First-principles data

[DFT (LDA)] monoclinic GaAl2N3 (Pm, no. 6): theoretical direct gap E_g,dir = 3.051 eV [measured: GaAl2N3 (alloy, P63mc): band gap = 4.87 eV (film, optical transmittance and reflectance)]
[GFN1-xTB (tight binding)] rhombohedral bismuth telluride (R-3m, no. 166), +1.6% biaxial strain in the (0001) plane: minimum optical phonon frequency ω_min at the Γ point (imaginary modes negative) = 42.73 1/cm
[MACE-MPA-0 (machine-learned potential)] orthorhombic SnGe2SiO8 (Imm2, no. 44), -1.5% biaxial strain in the (100) plane: strain energy per atom = 7.790 meV per atom, mean in-plane stress σ_∥ (positive = tensile) = -8.599 GPa
[DFT-r2SCAN] trigonal Ga5AlAs6 (P3m1, no. 156): ΔE_f = -0.5 eV per atom
[PBE+D3(BJ)] zinc-blende molybdenum mononitride: cell volume per atom = 12 A^3/atom [measured: MoN (P63mc): volume = 10.01 Å³/atom (diffraction)]
[DFT-PBE] hexagonal Cs6K3MnSb4 (P6_3/mmc, no. 194): ΔE_f = -0.3 eV per atom
[GLLB-SC] monoclinic WMo3S3Te5 (Pm, no. 6), at 3 GPa: conduction-band effective mass = 0.54 m0
[MACE-MPA-0 (machine-learned potential)] tetragonal LiFe2ZnAs2 (P4mm, no. 99), -1% uniaxial strain along [001]: cell volume per atom = 14 A^3/atom